Simulation summary

| formula | symmetry | theory | remark | highest optical phonon frequency at Γ [cm^-1] | lab value |
|---|---|---|---|---|---|
| tetragonal B2Te5 | I4/m | GGA-PBEsol | without LO-TO splitting | 633 | - |
| cubic niobium phosphide | Fm-3m | MACE-MPA-0 (machine-learned potential) | without LO-TO splitting | 257 | NbP (non-centrosymmetric body-centred tetragonal (NbAs type), I41md): highest zone-centre phonon 389.2 cm⁻¹ (single crystal, 300 K, polarized micro-Raman) |